According to PET-OMat-S (machine-learned potential), intermetallic AgPb<sub>3</sub> (I4/mmm) (+0.75% equibiaxial strain in (100)) has an energy relative to the unstrained structure of -0.020 meV per atom and a direction-averaged in-plane stress σ<sub>ip</sub> (positive for tension) of -0.004 GPa.

According to PBEsol, Co<sub>3</sub>Ni<sub>5</sub>Ge<sub>2</sub>Si<sub>2</sub> (P3m1) has a density of electronic states g(E) within roughly 0.4 eV on either side of the Fermi level of 0.685 states/eV per atom.

At the vdW-DF2 level, a nanosheet of HfTaTe<sub>4</sub> (hafnium tantalum telluride) (under an in-plane biaxial strain of +2%) shows a vacuum work function of 4.71 eV.

According to MACE-MPA-0 (machine-learned potential), HfCoNiSi<sub>2</sub> (hafnium cobalt nickel silicide) (I-4m2) (+3% [001] uniaxial strain) has an energy relative to the unstrained structure of 6.396 meV per atom and a uniaxial normal stress (compression negative) of 5.086 GPa.

At the PBE level, intermetallic MoRe<sub>6</sub>Co (P-6m2) (remark: doubtful: the average over energy may be far from the value at the Fermi level itself, and can even change the other way) shows a density of electronic states g(E) within roughly 0.2 eV on either side of the Fermi level of 0.843 states/eV per atom.

According to PBEsol, Cs2HgSe (Fm-3m) has a ρ<sub>calc</sub> of 5.989 g/cm³, a mean nearest-neighbor separation of 3.662 Å, a lattice parameter a of 8.457 Å and a mean distance between the selenium site and the 8 closest atoms of 3.662 Å.

According to PBEsol, ordered Ba<sub>0.5</sub>Sr<sub>0.5</sub>Si<sub>2</sub> (P2/m) (+0.75% equibiaxial strain in (010)) has a lattice parameter a of 5.168 Å, a lattice parameter b of 3.991 Å, a c lattice constant of 6.997 Å, a ρ<sub>calc</sub> of 3.880 g/cm³, a mean nearest-neighbor separation of 2.673 Å and a shortest bond length from Ba to its first coordination sphere of 3.217 Å.

According to PBE, AgInCr2O8 (I-4) (+1.6% biaxial strain in the (001) plane, other dimensions held) (remark: doubtful) has a mean nearest-neighbor separation of 1.800 Å, a shortest bond length from Ag to its first coordination sphere of 2.476 Å and a longest Ag bond length in the first coordination shell of 2.539 Å.

According to r2SCAN+rVV10, 2H-WTe2 (P63/mmc) has a frequency of the lowest Γ-point optical mode (negative values denote imaginary frequencies) of 21.69 cm-1.

At the PBEsol level, HfWTi2O8 (Pmmm) shows a cell volume per atom of 11.1 Å³/atom.

According to PBE, tantalum monophosphide (P-6m2) has a D(E<sub>F</sub>) of 0.141 states/eV per atom.

According to r2SCAN, Ga3PAs2 (Imm2) has a theoretical electronic band gap of 1.48 eV.

According to PBEsol, intermetallic Au<sub>2</sub>In<sub>3</sub> (C2/m) (in the unit cell of Cu<sub>2</sub>In<sub>3</sub>) has a theoretical electronic band gap of 0.00 eV.

According to r2SCAN, YLuAl2O6 (#164) has a directionally averaged hole effective mass (harmonic mean) of 1.273 mₑ.

According to r2SCAN, face-centered cubic metallic silver has a cell volume per atom of 17.4 Å³/atom. As measured, it has a volume of 16.87 Å³/atom (diffraction).

At the GFN1-xTB (tight binding) level, SnSi<sub>5</sub>C<sub>6</sub> (P3m1) (-3% [1-100] uniaxial strain) shows an electron effective mass of 0.70 mₑ.

According to rSCAN, TaMoB<sub>2</sub> (tantalum molybdenum boride) (R-3m) (remark: doubtful: it includes the strain energy of another functional's geometry) has an enthalpy of formation of -0.51 eV atom⁻¹.

At the PBEsol level, Al3NO3 (R-3m) (+2% uniaxial strain along [0001], other dimensions held) (remark: without LO-TO splitting) shows a highest-frequency Γ mode without LO–TO splitting of 824 cm-1.

According to PBE+D3(BJ), W3ReSe6Te2 (Pmm2) has an enthalpy of formation of -0.30 eV atom⁻¹.

At the r2SCAN level, Au4N3Br2Cl (C2) (+1.5% uniaxial strain along [100]) shows an energy relative to the unstrained structure of 0.699 meV per atom and a uniaxial normal stress (compression negative) of 0.759 GPa.

At the PBEsol level, MnSnSe<sub>3</sub> (manganese tin selenide) (R3) (-2% [0001] uniaxial strain) shows a magnetic moment of 0.68 Bohr magnetons per atom.

At the PBEsol level, a nanosheet of ordered MoS<sub>0.25</sub>Se<sub>0.25</sub>Te<sub>1.5</sub> (under an in-plane biaxial strain of +1.5%) (remark: doubtful) shows a vacuum work function of 4.82 eV.

At the PET-OMat-S (machine-learned potential) level, NbTiCoSi<sub>2</sub> (niobium titanium cobalt silicide) (I-4m2) shows a bulk elastic modulus of 170 GPa.

At the PET-OMat-S (machine-learned potential) level, CuMn<sub>4</sub>O<sub>8</sub> (copper manganese oxide) (R-3m) shows a frequency of the lowest Γ-point optical mode (negative values denote imaginary frequencies) of -132.2 cm-1.

At the PBE level, HfWO<sub>5</sub> (hafnium tungsten oxide) (Cm) (remark: doubtful) shows an electron effective mass of 0.68 mₑ.

At the r2SCAN+D4 level, MgB2H8 (P42nm) (-0.5% biaxial strain in the (100) plane) shows a theoretical electronic band gap of 5.77 eV.

At the PBE+D3(BJ) level, WVS2Te2 (P3m1) shows a magnetic moment of 0.12 Bohr magnetons per atom.

At the PBE level, Cr<sub>3</sub>GeC (Cmcm) shows a cell volume per atom of 11.4 Å³/atom.

According to PBEsol+D3(BJ), a nanosheet of ordered Sn<sub>0.5</sub>Si<sub>0.5</sub>SSe (under an in-plane biaxial strain of +1.2%) (remark: doubtful) has an ionization potential (IP) of 5.68 eV.

At the PBE level, ZrTi2Zn2Sn2 (Fmmm) (-3% biaxial strain in the (010) plane) (remark: doubtful: the average over energy may be far from the value at the Fermi level itself, and can even change the other way) shows a density of electronic states g(E) within roughly 0.2 eV on either side of the Fermi level of 0.707 states/eV per atom.

At the revPBE+D3(BJ) level, Pb<sub>2</sub>CGe (Cm) (remark: doubtful: it includes the strain energy of another functional's geometry) shows an enthalpy of formation of 0.98 eV atom⁻¹.

According to MACE-MPA-0 (machine-learned potential), In2AlNAs2 (P3m1) has a cell volume per atom of 22.5 Å³/atom.